Calculations on Bi3Sb5 (space group R3m, rhombohedral) with SevenNet-l3i5 (machine-learned potential) yield a lowest zone-center optical phonon frequency (negative if imaginary) of 33.21 1/cm.
Calculations on YTl2GaSe4 (space group P2/m) with PET-OMat-S (machine-learned potential) yield a bulk elastic modulus of 38 GPa.
Calculations on Ta3WMo4N4 (space group P4mm, tetragonal) (biaxially strained by +1.5% in the (001) plane, cell otherwise fixed) with PBEsol yield an average nearest-neighbour interatomic distance of 2.170 angstrom, a d_min(W–first shell) of 2.217 angstrom and a longest W bond length in the first coordination shell of 2.217 angstrom.
With revPBE+D3(BJ), we obtain for AlB5N6 (space group R32, rhombohedral) (+1% equibiaxial strain in (0001)) a m_h* (harmonic average over directions) of 1.011 m0.
With PBE, we obtain for zinc germanium dinitride (space group R3m, rhombohedral) a bulk elastic modulus of 141 GPa.
Calculations on Ir2Al9 (space group P2_1/c, monoclinic) with AM05 (remark: doubtful: it includes the strain energy of another functional's geometry) yield a formation enthalpy of -0.48 eV/atom.
Calculations on TiSn3Se8 (space group R-3m, rhombohedral) with SevenNet-0 (machine-learned potential) yield a bulk elastic modulus of 25 GPa.
With PBE, we obtain for TaNiAl2 (space group I4/mmm, tetragonal) a theoretical density of 8.235 g cm⁻³, an average nearest-neighbour interatomic distance of 2.687 angstrom, a lattice constant a of 4.547 angstrom, a unit-cell edge length c of 5.728 angstrom and an average distance from the Ta site to its 8 nearest neighbors of 2.687 angstrom.
Calculations on Si3GeSn2 (space group Imm2, orthorhombic) with MACE-MPA-0 (machine-learned potential) yield a V/N of 25.2 Å³/atom.
With SevenNet-l3i5 (machine-learned potential), we obtain for LiCaHgAl (space group F-43m) a VRH shear modulus G of 6.32 GPa, a VRH-averaged elastic modulus E of 18.04 GPa, a single-crystal elastic constant C11 of 48.65 GPa, a single-crystal elastic constant C12 of 38.20 GPa, a single-crystal elastic constant C44 of 7.18 GPa and a Poisson's ratio (Voigt–Reuss–Hill average) of 0.428.
With LAK, we obtain for beta-quartz germanium oxide (space group P6_222, hexagonal) a theoretical VBM–CBM gap of 4.01 eV. Experimentally, GeO2 (rutile, P42/mnm) has a band gap of 4.68 eV.
Calculations on Ti4MoC5 (space group R-3m, rhombohedral) with PBEsol (remark: doubtful: it includes the strain energy of another functional's geometry) yield a formation enthalpy of -0.77 eV/atom.
Calculations on HfZr3C3N (space group R3m) (+1.6% biaxial strain in the (11-20) plane, other dimensions held) with PET-OMat-S (machine-learned potential) yield a strain energy of 10.71 meV/atom and an average in-plane stress (tensile positive) of 8.174 GPa.
With r2SCAN, we obtain for Pb2HfTiO6 (space group P4/mmm, tetragonal) a lattice constant a of 4.055 angstrom, a unit-cell edge length c of 8.022 angstrom, a theoretical density of 9.274 g cm⁻³ and an average nearest-neighbour interatomic distance of 2.144 angstrom.
With r2SCAN, we obtain for brannerite-type thorium titanate (+3% [001] uniaxial strain, lateral dimensions fixed) a m_h* (harmonic average over directions) of 1.438 m0, a strain energy of 9.495 meV/atom and a uniaxial normal stress (compression negative) of 7.529 GPa.
Calculations on Hf2TiN3 (space group C2/m) (C2/m order) with LDA (remark: doubtful: it includes the strain energy of another functional's geometry) yield an E − E(Immm ordering) of 0.276 meV/atom.
Calculations on CuScW2O8 (space group P2) with PBEsol yield a theoretical lowest direct bandgap of 1.002 eV.
With r2SCAN, we obtain for SrPbHf2O6 (space group P4/mmm, tetragonal) (remark: doubtful) a m_h* (harmonic average over directions) of 1.496 m0.
With PBEsol, we obtain for ErSbO4 (space group I-4m2, tetragonal) a formation enthalpy of -2.28 eV/atom.
With LDA, we obtain for CuAu-I-type GaSb0.5As0.5 (+1.6% equibiaxial strain in (110)) a strain energy of 3.801 meV/atom and an average in-plane stress (tensile positive) of 1.507 GPa.
With LDA, we obtain for SiGe5 (space group I-4m2, tetragonal) (at a pressure of 1.5 GPa) a lowest zone-center optical phonon frequency (negative if imaginary) of 76.27 1/cm.
Calculations on face-centered cubic niobium metal with r2SCAN (remark: doubtful: it includes the strain energy of another functional's geometry) yield an energy relative to bcc of 328.9 meV/atom.
With r2SCAN, we obtain for H3Cu2O3Br (space group R-3m) a DOS within ~0.4 eV of E_F of 0.417 states/eV per atom.
With PBE, we obtain for NiPt (space group R-3m, rhombohedral) (+3% shear, axes [0001] and [11-20]) an average nearest-neighbour interatomic distance of 2.608 angstrom, a d_min(Ni–first shell) of 2.608 angstrom and a longest Ni bond length in the first coordination shell of 2.714 angstrom.
With MACE-MPA-0 (machine-learned potential), we obtain for Heusler AuAgZn2 (remark: without LO-TO splitting) a highest phonon wavenumber at q = 0 (without LO–TO splitting) of 135 1/cm.
With PBEsol, we obtain for thallous chloride (space group F-43m, cubic) an E − E_rocksalt of 103.2 meV/atom.
With Tersoff (force field), we obtain for SiC7 (space group P-43m, cubic) (biaxially strained by +2% in the (001) plane, cell otherwise fixed) a strain energy of 14.29 meV/atom and an average in-plane stress (tensile positive) of 16.31 GPa.
With LAK, we obtain for Nb3AlC2N2 (space group Cm, monoclinic) a theoretical VBM–CBM gap of 0.00 eV.
With rev-vdW-DF2, we obtain for Mo2SSe3 (space group P-6m2) (remark: doubtful: it includes the strain energy of another functional's geometry) an E − E(P3m1 ordering) of 3.061 meV/atom.
Calculations on table salt with PBEsol yield a static ε_r of 6.0. Experiment gives NaCl (Fm-3m) a static permittivity of 5.9.
With SevenNet-0 (machine-learned potential), we obtain for Sn2PbSiO8 (space group P2) a formation enthalpy of -1.59 eV/atom.
Calculations on HP3-silicon(IV) sulfide with r2SCAN (remark: doubtful: it includes the strain energy of another functional's geometry) yield a relative total energy (Ibam phase taken as zero) of 13.65 meV/atom.